Computed values

Compound; Symmetry; Case; Method; Result; measured
arsenic(III) chloride; R-3; pressure: 8 GPa; rev-vdW-DF2; lowest zone-centre optic mode frequency (negative when imaginary) 47.74 cm⁻¹; -
cesium nitrite; P3121; -; DFT (LDA); calculated VBM–CBM gap 2.13 eV; -
ordered Cd0.5Zn0.5S0.5Se0.5; P63mc; (10-10) plane strained biaxially by +2%; TASK; calculated VBM–CBM gap 2.47 eV; Cd0.5Zn0.5S0.5Se0.5 (wurtzite, P63mc): band gap = 2.45 eV (film, 300 K, optical transmission)
C4H6N2Te2Ge; Pmmn; pressure: 3 GPa; r2SCAN+D3(BJ); "cell length a 7.211 Å; b 9.876 Å; c 5.566 Å; calculated density 3.435 g/cc; average nearest-neighbour interatomic distance 1.277 Å; shortest Ge nearest-neighbour distance 1.875 Å"; -